crystal, symmetry, system, method, remark, result, experimental value
Zr3GeO8, I-42m, at 4.5 GPa, TASK, -, hole eff. mass (directional harmonic avg.) 2.275 m_0, -
cubic Cu2H4NaRb, "F-43m, #216", -, PET-OMat-S (machine-learned potential), without LO-TO splitting, highest phonon wavenumber at q = 0 (without LO–TO splitting) 1815 cm-1, -
tetragonal Ag2AuS2, "I4/mmm, #139", -, vdW-DF, -, average volume per atom 22.6 Å^3/atom, -
orthorhombic CuGa2InLa, "Imm2, #44", -, WC, -, electronic DOS in a window of about ±0.2 eV centered on the Fermi energy 0.306 states/eV per atom, -
tetragonal BrCl2ILi4, "I-4, #82", -, hybrid DFT (HSE06), -, ΔE_f -1.75 eV/atom, -
monoclinic MgZn2, "C2/c, #15", "(001) biaxial strain, ε = +1.5%", DFT (r2SCAN), -, b 4.814 angstrom; density 5.185 g/cm^3; minimum first-shell distance around Zn 2.679 angstrom; longest center-to-vertex distance in the Zn coordination polyhedron 3.139 angstrom, "unstrained MgZn2 (η', distorted Ni2In (B8_2) type, P21/m): density = 4.34 g/cm³ (density from lattice constants, precipitate in Al-Zn-Mg alloy, electron diffraction)"
Fe2Pt3Ni7, C2/m, -, DFT (r2SCAN), -, "a-axis lattice constant 8.939 angstrom; b 5.156 angstrom; cell parameter along the c axis 6.316 angstrom; density 12.64 g/cm^3; avg. NN distance r_NN 2.565 angstrom; ∠(a, c) of the conventional cell 90.16 degrees", -
trigonal C2Hf2TiW3, "P3m1, #156", -, mBEEF, -, ΔE_f -0.06 eV/atom, -
BaNiPdP4, I-4m2, -1.5% uniaxial strain along [100], r2SCAN+rVV10, -, "electronic DOS in a window of about ±0.2 eV centered on the Fermi energy 0.322 states/eV per atom; strain-induced change in total energy -0.426 meV atom⁻¹; uniaxial stress (+ tensile, − compressive) 0.017 GPa", -
TaPt6Pb, P4/mmm, -, DFT (r2SCAN), -, density 19.61 g/cm^3; avg. NN distance r_NN 2.773 angstrom; a-axis lattice constant 4.020 angstrom; cell parameter along the c axis 8.166 angstrom; mean distance d_avg of the 12 nearest atoms from the Pb site 2.937 angstrom, -
orthorhombic Al2O5Si, "Cmcm, #63", at the lattice parameters of Al2TiO5, DFT (PBEsol), -, bulk modulus B 152 GPa, "unstrained Al2O5Si (sillimanite, Pnma): bulk modulus = 166.4 GPa (single crystal, Reuss average of single-crystal stiffnesses, Brillouin scattering)"
cubic Au2Nb, "Fd-3m, #227", -, WC, doubtful: it includes the strain energy of another functional's geometry, ΔE_f 0.31 eV/atom, -
Li2HfF6, P-31m, -, hybrid DFT (HSE06), -, calculated smallest valence-to-conduction band gap at the same k-point 10.07 eV, -
WTiSn2Se8, C2/m, +0.5% biaxial strain in the (001) plane, DFT (PBEsol), "doubtful: the average over energy may be far from the value at the Fermi level itself, and can even change the other way", electronic DOS in a window of about ±0.4 eV centered on the Fermi energy 0.468 states/eV per atom, -
tetragonal Mo8Ta, "I4/mmm, #139", at a pressure of 1.5 GPa, DFT (r2SCAN), -, ΔV/V_0 -0.560 %, -
monoclinic BrCl3GaNa, "Cm, #8", -2.4% strain applied along the [010] axis, DFT (r2SCAN), -, calculated bandgap energy 4.55 eV, -
hexagonal cobalt monogermanide, "P6_3/mmc, #194", -, DFT (r2SCAN), -, reflectance R at λ = 589 nm 46.26 %; index of refraction at 589 nm 2.131; extinction coefficient κ (λ = 589 nm) 2.461; index of refraction at 193 nm 1.407; extinction coefficient κ (λ = 193 nm) 2.597, -
monoclinic barium tin oxide, "P2_1/m, #11", -, PET-OMAD-S (machine-learned potential), -, average volume per atom 20.9 Å^3/atom, BaSnO3 (Pm-3m): volume = 13.87 Å³/atom (diffraction)
monoclinic N2OTi2, "C2/m, #12", -, DFT (PBEsol), -, calculated bandgap energy 1.07 eV, -
tetragonal Al2MnSi, "I4/mmm, #139", -, DFT (r2SCAN), -, electronic DOS in a window of about ±0.2 eV centered on the Fermi energy 0.253 states/eV per atom; ⟨v_F⟩ 7.400 10⁵ m/s; spin polarization near E_F 33.76 %; maximum spin magnetic moment on a single atom 2.764 μ_B; atomic orbital magnetic moment (most magnetic element) -0.001 μ_B, -
trigonal Ag2GaInO4, "P-3m1, #164", -, DFT (PBEsol), -, average volume per atom 13.3 Å^3/atom, -
pyrochlore Pb2Ta2O7, Fd-3m, -, DFT (r2SCAN), -, density 9.542 g/cm^3; avg. NN distance r_NN 2.091 angstrom; a-axis lattice constant 10.73 angstrom; mean distance d_avg of the 2 nearest atoms from the Pb site 2.324 angstrom, -
monoclinic PdPt5S12, "C2/m, #12", -, rev-vdW-DF2, -, ΔE_f -0.45 eV/atom, -
trigonal Al3CN5Ti3, "P3m1, #156", -, hybrid DFT (HSE06), -, electronic DOS in a window of about ±0.4 eV centered on the Fermi energy 0.137 states/eV per atom, -